Computed values

Crystal	Space group	Case	measured	Theory	Remark	Result
β-Sn3N4	P63/m	-	Sn3N4 (Fd-3m): Vickers hardness 11 GPa (load 1 N)	GGA-PBE	doubtful	elastic constant C44 33.27 GPa; Poisson's ratio (Hill average) 0.352; Vickers hardness (empirical estimate) 5.228 GPa; longitudinal speed of sound in a polycrystal 5.154 km/s; transverse speed of sound in a polycrystal 2.465 km/s; elastic Debye temperature 320.0 K
CoNiSi2	Pmc21	Ga substituting for Si (next to 4 Co, 2 Ni and 2 Si), 1 in 16	-	r²SCAN	-	substitution energy 0.7 eV
rhombohedral Li5NCl2(11-20) slab	R-3m, #166	5.4 Å thin film	-	GGA-PBEsol	-	ionization energy 3.2 eV
rhombohedral HfSiC2(11-20) slab	R3m, #160	5.0 Å thin film	-	GGA-PBE	-	electron affinity 3.6 eV
trigonal Cd3SeTe2	P3m1, #156	neutral cadmium vacancy (next to 3 Se and 1 Te), 24-atom host supercell	-	revPBE	doubtful: the moment doesn't fit the electron count, so bands are partly filled on this k-mesh	net spin moment of the cell 0.781 μB; largest spin moment on one atom 0.078 μB
orthorhombic Ru3RhCo2Al6	Cmmm, #65	-	-	LDA	-	density of states within about 0.4 eV of the Fermi level 0.629 states/eV per atom
monoclinic GeSn2N4(010) slab	P2_1/m, #11	5.0 Å thin film	-	r²SCAN	doubtful: the gap is so narrow that the bands may be crossed or inverted	theoretical smallest direct gap 0.076 eV
InSbSe2Te	-	nanosheet	-	HSEsol	doubtful	ionization energy 5.6 eV
trigonal BaSr2Ti2SnO9	P3m1, #156	-	-	r²SCAN	-	hole mass (harmonic mean over directions) 1.140 m_e
trigonal WMo3S6Se2	P3m1, #156	neutral selenium vacancy (next to 3 W), 36 atoms per supercell, pure elements as reference	-	PBE+D3(BJ)	-	defect formation energy 2.7 eV
Hg3Zn3TeS2Se3	P31m	-	-	PBEsol+U	doubtful: it includes the strain energy of another functional's geometry	energy of mixing from HgZnSSe and HgZnTeSe in the P3m1 structure -0.180 meV/atom
NaBeSb	P63/mmc	B substituting for Be, under -1.6% of biaxial strain in the (0001) plane, 1 in 8	-	GGA-PBEsol	doubtful: the moment doesn't fit the electron count, so bands are partly filled on this k-mesh	theoretical gap between filled and empty levels 0.000 eV
AgCu3O2	R-3m	neutral Ag vacancy, 24-atom cell, from the pure elements	-	revPBE+D3(BJ)	doubtful: it includes the strain energy of another functional's geometry	defect formation energy 0.7 eV
ScAlN2	Cmmm	neutral Al vacancy, under +1.6% of biaxial strain in the (110) plane ({100} on the underlying cubic axes), 32-atom cell	-	r2SCAN+rVV10	doubtful	net spin moment of the cell 0.992 μB
diamond cubic Si(111) slab	-	hydrogen-terminated film, 6.3 Å thick	bulk Si (adamantine, Fd-3m): band gap 1.12 eV (300 K)	HSE	-	theoretical band gap 2.1 eV
monoclinic Ge3Si3N8	Pm, #6	-	-	r²SCAN	-	mean electronic relative permittivity 4.378; long-wavelength refractive index (mean over directions) 2.092
orthorhombic YScIn2N4	Pmm2, #25	-	-	r²SCAN	doubtful	hole mass (harmonic mean over directions) 0.675 m_e
monoclinic MgHg2Zn3O6(100) slab	C2, #5	10.1 Å thin film	-	GGA-PBE	-	ionization energy 5.9 eV
rhombohedral ZrTiC2	R-3m, #166	neutral antisite titanium on the zirconium sublattice, 28-atom host supercell	-	GGA-PBE	-	density of states within about 0.4 eV of the Fermi level 0.167 states/eV per atom
BiSbTe3	C2/m	sheet, 2 layers	-	HSE06@PBE	-	ionization energy 4.9 eV
tetragonal LiH2N	-	neutral hydrogen vacancy (site 1 of 2), 32 atoms per supercell, pure elements as reference	-	GGA-PBEsol	-	defect formation energy 2.6 eV
rhombohedral CuCrS2	R3m, #160	-	ordered moment 2.37 μB (for Cr, by neutron diffraction)	GGA-PBEsol	-	largest spin moment on one atom 2.598 μB
Janus SnSSe	P3m1	sheet, 1 layer	SnSSe (alloy, P-3m1): band gap 1.59 eV (nanostructure, diffuse reflectance)	HSE06@PBE	-	theoretical band gap 1.6 eV
tetragonal In7AlN8	P-42m, #111	neutral hydrogen in an interstitial position, 32 atoms per supercell, pure elements as reference	-	GGA-PBE	-	defect formation energy 0.7 eV
wurtzite AlAs(10-10) slab	P6_3mc, #186	13.9 Å thin film	AlAs (F-43m): ionisation energy 6 eV	HSE06@PBE	-	ionization energy 5.7 eV
orthorhombic WMoTe4	Pmma, #51	-	-	rev-vdW-DF2	doubtful	mean electron mass 0.47 m_e
trigonal Nb3W2C2N3	P3m1, #156	-	-	r²SCAN	-	density of states within about 0.4 eV of the Fermi level 0.138 states/eV per atom
orthorhombic PtSi(010) slab	-	7.2 Å thin film	-	GGA-PBEsol	-	surface energy 1.7 J/m2
Ba2SnPbO6	I4/m	-	-	SevenNet-l3i5 (machine-learned potential)	-	volume 16 Å³/atom
rhombohedral Na2H6SnO6	R-3, #148	-	-	PBE+D3(BJ)	-	theoretical band gap 3.4 eV
monoclinic Au2P3	C2/m, #12	arsenic on the phosphorus site (3-fold site), 1/18 substitution	-	HSE	-	theoretical gap between filled and empty levels 0.103 eV
cubic In3GaSb4	P-43m, #215	-	-	LDA	-	volume 32 Å³/atom